## ordered Ta0.5Nb0.5Co3 (Fm-3m), +2% equibiaxial strain in (110)
r²SCAN results
density: 10.85 g/cm3
average nearest-neighbour interatomic distance: 2.517 Å
d_min(Nb–first shell): 2.517 Å
largest Nb–ligand distance in the first coordination shell: 2.597 Å
strain along the (110) plane normal: -1.149 %

## ordered Mg0.5Zn0.5O (P4/mmm), 1/1 SL
GW (G0W0@HSE06) results
calculated band gap: 4.3 eV
lab value: Mg0.5Zn0.5O (alloy): band gap = 4.5 eV (film, metastable solid solution)

## BiPTe2Br2 (Pm)
rVV10 results
largest normal-mode wavenumber at the simulation cell's Brillouin-zone center: 272.3 1/cm

## TiMoSi4C6 (Pmm2)
HSE12s results
calculated band gap: 0.0 eV

## ordered Mg0.2Cd0.2Hg0.6S (R3m), -4.5% equibiaxial strain in (10-10)
GGA-PBEsol results
cell volume per atom: 24 A^3/atom

## Zr2RuSi2 (Immm)
r²SCAN results
electronic density of states near the Fermi level (within about 0.2 eV): 0.517 states/eV per atom

## rutile germanium(IV) oxide (P42/mnm), -1.5% equibiaxial strain in (110)
r²SCAN results
strain energy per atom: 9.583 meV atom⁻¹
mean biaxial stress (tension positive): -11.36 GPa

## Sc2ZrIn (P4/mmm), -2% equibiaxial strain in (001)
mBEEF results
calculated band gap: 0.0 eV

## CsH2SI (Pmma), in the RbH2SI lattice
r2SCAN+SOC results
calculated direct gap Eg,dir: 4.237 eV

## scandium orthoarsenate (I41/a)
r2SCANh results
calculated direct gap Eg,dir: 5.570 eV

## ordered AuAlS0.5Se1.5 (C2)
MACE-MPA-0 (machine-learned potential) results
E_form: -0.5 eV atom⁻¹

## FeRh3AlGa (I4/mmm)
PET-OMat-S (machine-learned potential) results
cell volume per atom: 14 A^3/atom

## ordered Cd0.75Zn0.25Se0.25Te0.75 (Pmm2)
OFR2 results
effective mass of electrons: 0.08 m₀

## antipolar orthorhombic zirconium(IV) oxide
evGW@r2SCAN results
calculated band gap: 5.7 eV
lab value: ZrO2 (phase not stated): band gap = 5.8 eV

## MgNi2Al (P4/mmm)
r2SCAN+rVV10 results
in-plane ρ0 × λ (⊥ c): 7.953 10⁻¹⁶ Ω m²
c-axis resistivity–mean free path product: 8.426 10⁻¹⁶ Ω m²

## ZnIn4As4Se (R3m)
PET-MAD-S 1.6 (machine-learned potential) results
elastic stiffness c44: 21.06 GPa
Voigt-Reuss-Hill Poisson ratio ν_VRH: 0.308
longitudinal sound velocity vl (polycrystalline): 3.988 km/s
vt (polycrystal): 2.099 km/s
elastic Debye temperature θD: 231.7 K

## CsRb2Au3Sb2 (R-3m), on the lattice of CsRb2Au3As2
GGA-PBEsol results
remark: without LO-TO splitting
highest phonon wavenumber at q = 0 (without LO–TO splitting): 204 1/cm

## Pd3Ge (I4/mcm)
MS1 results
E_form: -0.5 eV atom⁻¹

## BaPBiO6 (P312)
PET-MAD-S 1.6+D3(BJ) (machine-learned potential) results
bulk modulus B0: 104 GPa

## MoNi5 (Cmmm), external pressure of 8 GPa
GGA-PBEsol results
electronic density of states near the Fermi level (within about 0.2 eV): 0.880 states/eV per atom

## magnesium metasilicate (R3c), external pressure of 3 GPa
r²SCAN results
lowest zone-center optical phonon frequency (negative if imaginary): 290.8 1/cm
average κL at 300 K: 23.67 W m-1 K-1
lattice thermal conductivity perpendicular to the c axis at 300 K: 23.95 W m-1 K-1
phonon thermal conductivity along the c-axis at 300 K: 23.09 W m-1 K-1
isotopically pure lattice thermal conductivity κ_pure at 300 K, averaged over x, y and z: 24.07 W m-1 K-1
lab value: MgSiO3 (enstatite, Pbca) at ambient pressure: thermal conductivity = 4.34 W/(m K) (293 K), thermal conductivity = 4.47 W/(m K) (293 K), thermal conductivity = 4.5 W/(m K) (298 K, average of literature measurements, mostly 20-35 C)

## Ni2In-type MnCoGe, +0.8% equibiaxial strain in (10-10)
HSE results
lowest zone-center optical phonon frequency (negative if imaginary): -31.24 1/cm

## SrBa3S4 (P4/mmm)
SCAN results
cell volume per atom: 32 A^3/atom

## Zn2SnS4 (I-4)
GGA-PBEsol results
bulk modulus B0: 42 GPa

## Ta4Pt (C2/m)
r²SCAN results
E_form: -0.2 eV atom⁻¹

## L12 Pt3Ag (Pm-3m), ε_[001] = +0.8%, uniaxial
LDA results
cell volume per atom: 15 A^3/atom
lab value: unstrained Pt3Ag (Pm-3m): volume = 14.83 Å³/atom (diffraction)

## TiAuAg2 (I4/mmm)
GGA-PBEsol results
longitudinal sound velocity vl (polycrystalline): 4.199 km/s
vt (polycrystal): 1.984 km/s
elastic Debye temperature θD: 261.6 K

## Li2CaSi (F-43m)
r²SCAN results
cell volume per atom: 20 A^3/atom

## CsGeSe3 (P-1), in the CsSnSe3 lattice
GGA-PBEsol results
remark: doubtful
static εr: 13

## YNiHgGe2 (I-4m2)
HISS results
electronic density of states near the Fermi level (within about 0.2 eV): 0.175 states/eV per atom

## AgCu2AsTe4 (I-42m), +0.8% equibiaxial strain in (001)
r2SCAN+D3(BJ) results
electronic density of states near the Fermi level (within about 0.2 eV): 0.183 states/eV per atom
strain energy per atom: 0.555 meV atom⁻¹
mean biaxial stress (tension positive): 0.434 GPa

## Ba2BiSbO6 (C2/m), +2% uniaxial strain along [100]
r2SCAN+D3(BJ)-ATM+SOC results
cell volume per atom: 16 A^3/atom
lab value: unstrained Ba2BiSbO6 (C2/m): volume = 15.54 Å³/atom (diffraction)